Simulation summary

- Ge₅C₃ (No. 215): GFN1-xTB (tight binding) min. optical phonon freq. at Γ (imag. as negative) 113.0 cm⁻¹
- D8m pentavanadium trisilicide: DFT (PBEsol) elastic constant C33 375.1 GPa, elastic constant C44 109.7 GPa, Poisson's ratio (Voigt–Reuss–Hill average) 0.241, longitudinal acoustic velocity (polycrystalline average) 8.291 km/s, speed of sound (shear waves, polycrystal) 4.843 km/s, Debye temperature from elastic wave velocities 686.0 K [measured: Poisson's ratio = 0.271, longitudinal speed of sound = 7.82 km/s (by ultrasonic measurement), transverse speed of sound = 4.38 km/s (ultrasonic); V5Si3 (I4/mcm): Debye temperature = 345 K (film, from parallel-resistor fit to resistivity curve, Bloch-Grüneisen resistivity fit)]
- Sr₂Rh₂Ru (No. 71): PET-OMat-S (machine-learned potential) heat of formation -0.03 eV per atom
- Na₂BaMnP₂O₈ (No. 164): PBEsol+DMFT maximum long-time d-shell magnetic moment in the paramagnetic phase 4.853 μ_B, max. d-shell μ_inst 4.868 μ_B